Computed values

## CsSnSe3 (space group P-1)
r²SCAN+rVV10 results
magnetic moment per atom: 0.00 μB per atom

## RbAu2P (space group P-3m1)
r²SCAN+rVV10 results
E_form: -0.18 eV/atom

## ThRu2SiC (space group Cmcm)
r²SCAN results
energy width of the hyperbolic regime: 0.00 eV
metric chroma (C*): 1
CIE 1976 lightness (L*): 76
a* (CIE 1976 L*a*b*): 0.00
CIE b*: -1
plasma energy (minimum over polarisation directions): 2.53 eV

## Rb2ScGaF6 (space group Fm-3m)
r²SCAN+rVV10 results
E_form: -3.27 eV/atom

## SrMgSi (space group Pnma)
HSE06 results
theoretical smallest direct gap: 0.38 eV

## NaAlTe2 (space group I4/mcm)
DD-RSH-CAM with spin-orbit coupling results
theoretical bandgap: 2.22 eV

## ZnSb2O6 (space group P42/mnm)
r²SCAN results
density: 6.60 g/cm^3
signed distance to the hull of all other phases (positive above): -117 meV per atom
E_coh: 4.23 eV/atom
experiment: density 6.75 g/cm³ (tetragonal, C4 type)

## HfRu2Be (space group Fm-3m)
r²SCAN results
E_form: -0.36 eV/atom

## ScSI (space group Pmmn)
rev-vdW-DF2 results
E_form: -1.71 eV/atom

## KNbO2F2 (space group P2_1/m)
HSE06 results
theoretical smallest direct gap: 5.32 eV

## TbCd (space group Pm-3m)
r²SCAN results
E_form: -0.39 eV/atom

## Lu4Nb3VO16 (space group P1)
G0W0 with spin-orbit coupling results
theoretical bandgap: 4.99 eV

## Hg3Se (space group P4/mmm)
r²SCAN results
E_form: -0.01 eV/atom

## cesium dimolybdate (space group Cmce)
r²SCAN results
magnetic moment per atom: 0.00 μB per atom

## CaBiO2Br (space group Cmcm)
HSE06 results
magnetic moment per atom: 0.00 μB per atom

## KTaB2O6 (space group Pmc2_1)
PBEsol results
theoretical bandgap: 3.40 eV

## SrPd3Cu2 (space group P6/mmm)
r²SCAN results
magnetic moment per atom: 0.00 μB per atom

## Ca11Si4O18S (space group I4/mmm)
r²SCAN results
magnetic moment per atom: 0.00 μB per atom

## K2LaAu2Se2 (space group R-3m)
r²SCAN results
current spin polarization P (majority minus minority): 0.0 %
minimum plasma frequency over all directions: 0.05 eV
ωp (maximum over directions): 3.26 eV
ρλ product: 78.3 10⁻¹⁶ Ω m²
ρ × λ (best axis): 52.2 10⁻¹⁶ Ω m²
Fermi velocity: 11.30 10⁵ m/s

## BaSbF (space group P4/nmm)
r²SCAN+rVV10 results
α_sol (flat surface): 39 %
localized surface plasmon resonance quality factor −ε1/ε2 at 1550 nm: 2.16
reflectance R at λ = 1550 nm: 66 %
luminous transmittance in daylight (10 nm film): 84 %
reflectance contrast between polarisations at 1550 nm: 75 points
ratio of the second-largest to the largest principal plasma energy: 1

## Ba2MgGa3 (space group Cm)
r²SCAN results
E_form: -0.42 eV/atom

## CuPtTe3 (space group R3m)
r²SCAN with spin-orbit coupling results
Fermi-surface-averaged spin splitting in r²SCAN: 84 meV

## potassium tetraperoxoniobate (space group I-42m)
r²SCAN results
remark: without LO-TO splitting
highest Γ-point phonon frequency: 911 1/cm
experiment: highest zone-centre phonon 840 cm⁻¹ (powder, room-temperature Raman)

## Sr2CuScO4 (space group P4/mmm)
r²SCAN results
mean atomic volume: 16.0 Å³/atom

## delafossite copper gallium oxide, gap: HSE06, wavelength: 589, thickness: 500
r²SCAN results
theoretical Kane energy at the minimum direct band gap: 0.00 eV

## K3(NO2)2I (space group C2/m), element: O
the Bethe-Salpeter equation for an X-ray absorption spectrum (on r²SCAN's bands) results
O K-edge XANES first-peak cross section (BSE): 2.980 Mb

## Ba2Bi2O5 (space group P2_1/c)
r²SCAN results
E_form: -2.09 eV/atom

## RhTe6I3 (space group R-3c)
r²SCAN+D4 results
density: 5.94 g/cm^3
signed distance to the hull of all other phases (positive above): -37 meV per atom

## NaBaTl7 (space group P-6m2)
r²SCAN results
magnetic moment per atom: 0.00 μB per atom

## Tl3SrCl5 (space group Cm)
r²SCAN+rVV10 results
density: 5.61 g/cm^3
E_coh: 3.47 eV/atom

## Tl3InCl4 (space group Im-3m)
r²SCAN results
clamped-ion dielectric permittivity ε(∞): 5.50

## Ba2MgCdTe4 (space group Pmc2_1), temperature: 300, bands: hse06, carriers: electrons, doping: 19
strained cells' levels (r²SCAN, without spin-orbit coupling) results
CBM deformation potential E_def: 1.1 eV